Computed values

DFT-PBEsol gives HAlO2 (space group No. 205) an a-axis lattice constant of 4.770 Å, a density of 3.671 g cm⁻³, an average nearest-neighbor distance of 1.380 Å and a shortest nearest-neighbor distance of 1.188 Å. When HAlO2 (orthorhombic) is measured, the density is 3.44 g/cm³.
PBE+D3(BJ) predicts that InTe (space group No. 160) has an a-axis lattice constant of 4.324 Å, a cell length c of 26.07 Å, a density of 5.722 g cm⁻³, an average nearest-neighbor distance of 2.825 Å and an average interlayer distance d of 8.690 Å. Experimentally, InTe (I4/mcm) has a density of 6.29 g/cm³ (298 K).
DFT-PBEsol predicts that Al substituting for Si (site 5 of 7) in 21R-SiC (space group R3m) (4.76% Al) has an a-axis lattice constant of 3.088 Å, a cell length c of 53.05 Å, an average of the 4 shortest interatomic distances from the doping site of 1.987 Å and a ΔV_atom/V_atom of 0.787 %.
DFT (r2SCAN) predicts that Si at the P position in Ga4AsPSb2 (space group No. 6) (substitution level 1/4) has an a-axis lattice constant of 6.831 Å, a b-axis lattice constant of 4.088 Å, a cell length c of 7.166 Å, an average of the 4 shortest interatomic distances from the doping site of 2.403 Å and a ΔV_atom/V_atom of 0.256 %.
DFT-PBE predicts that In at the Hf position in HfSiO4 (space group No. 186) (doped with 16.7% indium) has an a-axis lattice constant of 5.855 Å, a cell length c of 9.530 Å, an average of the 4 shortest interatomic distances from the doping site of 2.018 Å and a ΔV_atom/V_atom of 0.995 %.
DFT-PBEsol gives Ge at the Ga position in InGaS3 (space group No. 155) (doped with 25% germanium) an a-axis lattice constant of 6.391 Å, a cell length c of 17.15 Å, an average of the 6 shortest interatomic distances from the doping site of 2.527 Å and a ΔV_atom/V_atom of 1.241 %.
DFT (r2SCAN) predicts that Hg2ZnTe3 (space group No. 44) has an a-axis lattice constant of 4.528 Å, a b-axis lattice constant of 13.59 Å, a cell length c of 6.432 Å, a density of 7.128 g cm⁻³, an average nearest-neighbor distance of 2.714 Å and a shortest nearest-neighbor distance of 2.644 Å.
DFT (r2SCAN) gives cotunnite-type CaH2 (space group No. 62) an a-axis lattice constant of 5.895 Å, a b-axis lattice constant of 3.559 Å and a cell length c of 6.772 Å. Measurements on CaH2 (Pnma) find a = 5.97, b = 3.602, c = 6.834 Å (150 K, diffraction, on the paper's own axes).
PBE+D3(BJ) gives V substituting for W in 3R-WS2 (space group R3m) (25% V) an a-axis lattice constant of 3.158 Å, a cell length c of 17.66 Å, an average of the 6 shortest interatomic distances from the doping site of 2.354 Å and a ΔV_atom/V_atom of -2.405 %.
DFT-PBE predicts that Al4GeO8 (space group No. 12) has an a-axis lattice constant of 11.84 Å, a b-axis lattice constant of 2.946 Å, a cell length c of 9.233 Å, a density of 3.858 g cm⁻³, an average nearest-neighbor distance of 1.813 Å and a conventional unit-cell parameter β of 124.5 degrees. Measurements on Al4GeO8 (phase not stated) find a density of 3.63 g/cm³.
DFT (r2SCAN) gives Pb at the Sc position in ScGaAlInO6 (space group No. 146) (substitution level 1/4) an a-axis lattice constant of 5.197 Å, a cell length c of 13.53 Å, an average of the 6 shortest interatomic distances from the doping site of 2.321 Å and a ΔV_atom/V_atom of 1.430 %.
DFT (LDA) gives Mg at the Zn position in gahnite (ZnAl2O4) (substitution level 1/4) an a-axis lattice constant of 8.029 Å, an average of the 4 shortest interatomic distances from the doping site of 1.929 Å and a ΔV_atom/V_atom of 0.133 %.
DFT-PBEsol gives Al at the Zn position (site 2 of 3) in MgZnO2 (space group No. 8) (substitution level 1/9) an a-axis lattice constant of 11.73 Å, a b-axis lattice constant of 3.266 Å, a cell length c of 7.665 Å, an average of the 4 shortest interatomic distances from the doping site of 1.807 Å and a ΔV_atom/V_atom of 0.116 %.
DFT (r2SCAN) predicts that Y3AlN4 (space group P-43m) has an a-axis lattice constant of 5.041 Å.
DFT-PBE gives Si (space group No. 206) an a-axis lattice constant of 6.659 Å, a density of 2.527 g cm⁻³, an average nearest-neighbor distance of 2.340 Å and a mean interatomic distance between silicon and its 4 nearest neighbouring atoms of 2.382 Å. When it is measured, a = 6.636 Å (powder) and the density is 2.559 g/cm³ (Si-III (gamma), cubic, metastable, after pressure release).
DFT-PBEsol predicts that In at the Sn position in SnSiGe2 (space group No. 156) (doped with 11.1% indium) has an a-axis lattice constant of 4.087 Å, a cell length c of 6.843 Å, an average of the 4 shortest interatomic distances from the doping site of 2.560 Å and a ΔV_atom/V_atom of -0.284 %.
DFT-PBE gives CaZrNb2O8 (space group No. 5) an a-axis lattice constant of 6.999 Å, a b-axis lattice constant of 10.94 Å, a cell length c of 5.057 Å, a density of 5.125 g cm⁻³, an average nearest-neighbor distance of 1.952 Å and a mean interatomic distance between calcium and its 8 nearest neighbouring atoms of 2.402 Å.
DFT-PBEsol predicts that Ga3PSb2 (space group No. 156) has an a-axis lattice constant of 4.168 Å and a cell length c of 10.23 Å.
DFT-PBE predicts that Ge at the Si position in Ta2Si (space group No. 140) (substitution level 1/8) has an a-axis lattice constant of 6.200 Å, a cell length c of 5.104 Å, an average of the 10 shortest interatomic distances from the doping site of 2.656 Å and a ΔV_atom/V_atom of 0.588 %.
DFT-PBEsol predicts that SnSi5 (space group P-3m1) has an a-axis lattice constant of 3.946 Å and a cell length c of 19.67 Å.
DFT-PBEsol predicts that L12 Fe3Ge has an a-axis lattice constant of 3.584 Å. Experiment gives it a = 3.66 Å (cubic L1_2 (ε1)).
PBE+D3(BJ) predicts that InGa3TeSe3 (space group No. 156) has an a-axis lattice constant of 3.903 Å and a cell length c of 16.38 Å.
PBE+D3(BJ) predicts that P at the Se position (6-fold site) in Sb4Se3Te3 (space group No. 2) (substitution level 1/9) has an a-axis lattice constant of 4.142 Å, a b-axis lattice constant of 7.133 Å, a cell length c of 9.889 Å, an average of the 6 shortest interatomic distances from the doping site of 2.867 Å and a ΔV_atom/V_atom of -2.065 %.
DFT (r2SCAN) gives Ag substituting for Au in beta-Ti3Au (space group Pm-3n) (1 in 8) an a-axis lattice constant of 5.093 Å, an average of the 12 shortest interatomic distances from the doping site of 2.861 Å and a ΔV_atom/V_atom of 0.234 %.